Simulation summary

wurtzite BP, under an applied pressure of 2 GPa by DFT-PBEsol → theoretical minimum vertical band gap 2.693 eV; vs lab value: BP (F-43m): smallest direct gap = 4.25 eV (film, photo- and electroreflectance)
cubic C (Fd-3m), under biaxial strain of -1% in the (001) plane by DFT-PBE → cell volume per atom 5.6 Å^3/atom; vs lab value: unstrained C (Fd-3m): volume = 5.67 Å³/atom (diffraction)
zinc-blende ZnS by DFT-PBEsol → bulk elastic modulus 79 GPa; vs lab value: bulk modulus = 77.1 GPa
wurtzite GeC, under biaxial strain of +2% in the (0001) plane by DFT-PBEsol → lowest zone-center optical phonon frequency (negative if imaginary) 150.0 1/cm, Tr(κL)/3 at 300 K 191.3 W/m-K, basal-plane (⊥ c) lattice thermal conductivity at T = 300 K 191.6 W/m-K, κph ∥ c at 300 K 190.9 W/m-K, average lattice thermal conductivity of the isotopically pure crystal at 300 K 677.7 W/m-K
rock-salt HfC by DFT-PBEsol (remark: without LO-TO splitting) → ω_max(Γ) 452 1/cm
orthorhombic PtCuAl (Imm2) by PET-OMAD-S (machine-learned potential) → Voigt–Reuss–Hill shear modulus 60.93 GPa, E_VRH 163.6 GPa, νH 0.343, longitudinal wave speed cL in a polycrystal 4.638 km/s, polycrystalline transverse sound velocity 2.269 km/s, ΘD (elastic) 319.8 K
tetragonal Zr2Ni (I4/mcm) by DFT (LDA) → cell volume per atom 17.2 Å^3/atom; vs lab value: volume = 18.32 Å³/atom (diffraction)
K2Li2TeS (Imma) by HSEsol → theoretical band gap 3.48 eV
tetragonal TiRhIrAl (P4mm), same cell size and shape as TiRhCoAl by DFT-PBE → near-Fermi-level density of states (DOS, window half-width ≈ 0.2 eV) 0.812 states/eV per atom, ⟨vF⟩ 2.972 10⁵ m/s
AlAs by GFN1-xTB (tight binding) → cell volume per atom 21.7 Å^3/atom; vs lab value: volume = 22.67 Å³/atom (diffraction)
Nb3ZrN4 (P-6m2) by DFT-PBEsol → near-Fermi-level density of states (DOS, window half-width ≈ 0.2 eV) 0.216 states/eV per atom, Voigt–Reuss–Hill shear modulus 197.7 GPa, E_VRH 491.7 GPa, single-crystal elastic constant C11 591.0 GPa, single-crystal elastic constant C12 195.2 GPa, single-crystal elastic constant C13 163.9 GPa
tetragonal KLiTe (P4/nmm) by DFT-PBEsol → cell volume per atom 29.1 Å^3/atom; vs lab value: volume = 30.12 Å³/atom (diffraction)
antifluorite Li2Te (Fm-3m) by PET-OMAD-S (machine-learned potential) → νH 0.265, longitudinal wave speed cL in a polycrystal 3.700 km/s, polycrystalline transverse sound velocity 2.093 km/s, ΘD (elastic) 246.1 K
rock-salt ScSe (Fm-3m) by DFT-r2SCAN → near-Fermi-level density of states (DOS, window half-width ≈ 0.4 eV) 0.556 states/eV per atom
AlSb, under uniaxial strain of -3% in the [110] direction by DFT-PBEsol → cell volume per atom 28.7 Å^3/atom; vs lab value: unstrained AlSb (F-43m): volume = 28.86 Å³/atom (diffraction)
T2-MgAl2C2 (P-3m1), at 2 GPa by DFT-PBEsol → cell volume per atom 11.2 Å^3/atom; vs lab value: MgAl2C2 (P-3m1) at ambient pressure: volume = 11.49 Å³/atom (298 K, diffraction)